- C15 SrRh$_2$: DFT (r2SCAN) magnetic moment 0.2 μ_B/atom
- FeIr$_4$ intermetallic in I4/m, (120) facet: DFT (r2SCAN) surface energy γ 2.9 J/m²
- Chevrel phase LuMo$_6$S$_8$: DFT (r2SCAN) ρ$_{calc}$ 6.20 g/cm^3, energy relative to the most stable decomposition products -7 meV atom⁻¹, cohesive energy of the solid 5.15 eV atom⁻¹, electronic density of states at the Fermi level N(E$_F$) 0.36 per eV per atom
- BaAg2SiS4 in I222, (001) surface: DFT (r2SCAN) surface energy γ 0.4 J/m²
- PbBiSe$_2$Br in C2/m: a photovoltaic cell's simulation (drift-diffusion, with HSE06's gap and AMSET on r2SCAN's bands) η$_{PV}$ (450 nm laser illumination) 19.3 %, FF under 450 nm laser irradiation 78 %, short-circuit current density J$_{sc}$ normalized to laser irradiance at 450 nm 363 mA/W, open-circuit voltage under 450 nm laser illumination 0.69 V
- D019 Mn3Ga in P63/mmc, (10-10) surface: DFT (r2SCAN) surface energy γ 1.3 J/m²
- Nd$_2$Ti$_3$O$_8$Br$_2$ in Pbcn: r2SCAN+rVV10 heat of formation -3.3 eV atom⁻¹
- CaRh$_6$Ge$_3$Sb in P$\bar{6}$m2: DFT (r2SCAN) atomic volume 16 Å^3/atom
- lithium bichromate in C2/c: DFT (r2SCAN) shear modulus 21 GPa, Young's modulus E 52 GPa
- chalcopyrite CuAlS2 in I-42d: hybrid DFT (HSE06) computed E$_{gap}$ 3.2 eV [observed: band gap = 3.35 eV]
- Ti$_3$Sn intermetallic in Pm$\bar{3}$m: DFT (PBEsol) atomic volume 17 Å^3/atom
- AgCdF3 in R3c: hybrid DFT (HSE06) computed minimum direct energy gap 3.13 eV
- K$_3$HP$_2$O$_6$F$_2$ in Cc: DFT (r2SCAN) atomic volume 14 Å^3/atom
- laihunite (Fe$_3$Si$_2$O$_8$): PBEsol+DMFT at 600 K, paramagnetic (remark: probably too wide) DMFT band gap in the paramagnetic phase 4.42 eV
- α-manganese(II) molybdate, double counting: following, bands: r2scan, kelvin: 600: r2SCAN+DMFT at 600 K share of the density of states projected onto magnetic ions at the poorer edge of that gap 1 %
- omega-Zr in P6/mmm: DFT (r2SCAN) shear modulus 50 GPa, Young's modulus E 129 GPa [observed: shear modulus = 45.1 GPa (ultrasonic interferometry at 6.9-10.9 GPa), Young's modulus = 118.3 GPa (ultrasonic velocities)]
- LaCo$_2$AsN in Cmcm: DFT (r2SCAN) maximum local moment m$_{max}$ 1.43 μ_B, volume magnetization μ$_{0M}$ 0.00 T, unsigned degree of spin polarisation at E$_F$ 0.00 %, min(E$_{non}$-FM) − E$_{FM}$ -20.1 meV per magnetic atom
- Si2N3H in Cmc21, (110) surface: r2SCAN+rVV10 ionisation energy 6.7 eV
- ZrNb7 in R-3m: DFT (r2SCAN) ρ$_{calc}$ 8.29 g/cm^3, energy relative to the most stable decomposition products 46 meV atom⁻¹, cohesive energy of the solid 6.29 eV atom⁻¹, electronic density of states at the Fermi level N(E$_F$) 1.56 per eV per atom
- Au2MnAl in Fm-3m: DFT (r2SCAN) bulk modulus K 134 GPa
- Al$_4$SiO$_8$ in P2$_1$: DFT (r2SCAN) heat of formation -3.2 eV atom⁻¹
- FeRh$_5$Al$_6$ intermetallic in Immm: DFT (r2SCAN) bulk modulus K 202 GPa
- Cr$_5$GeB$_2$ in I4/mcm: DFT (PBEsol) magnetic moment 0.0 μ_B/atom
- murdochite-type Ni6MnO8 in Fm-3m: r2SCAN+U heat of formation -1.4 eV atom⁻¹
- K$_8$Sb$_2$Se in P3m1: hybrid DFT (HSE06) computed minimum direct energy gap 0.90 eV
- Co$_3$Ga$_2$ intermetallic in P4/mmm: r2SCAN+rVV10 bulk modulus K 189 GPa
- AgCu$_2$SbTe$_4$(110) in I$\bar{4}$: r2SCAN+rVV10 surface energy γ 0.4 J/m²
- CaC5H2O4N2·H2O in P21/c: DFT (r2SCAN) heat of formation -1.0 eV atom⁻¹
- Sr2AsF in Pmmn: AFQMC on the volume (with the RPA's size correction) bulk modulus from auxiliary-field quantum Monte Carlo 46.8 GPa, AFQMC equilibrium volume 26.60 Å^3/atom, relative AFQMC correction to the equilibrium volume -0.6 %
- TbZn intermetallic in Pm$\bar{3}$m, (210) facet: DFT (PBEsol) surface energy γ 1.3 J/m²
- scandium hafnium niobium silicide ScHf$_4$NbSi$_4$ in P4/m, (210) facet: DFT (r2SCAN) surface energy γ 2.1 J/m²
- V$_6$GeSi in Pm$\bar{3}$: DFT (r2SCAN) heat of formation -0.4 eV atom⁻¹